First-principles data

Compound  Space group  Case  experimental value  Method  Mean atomic volume [Å³/atom]
Cl1 K1  -  -  volume = 30.94 Å³/atom (diffraction)  DFT (LDA)  28.2
B1 LaSe  -  -  volume = 27.82 Å³/atom (diffraction)  DFT (r2SCAN)  28.5
Ga1 P1  -  (001)-plane biaxial strain: +1.5%  unstrained Ga1 P1 (F-43m): volume = 20.24 Å³/atom (diffraction)  PBE+rVV10L  20.9
Al2 La1 Sb2  P-3m1  -  -  DFT (r2SCAN)  27.2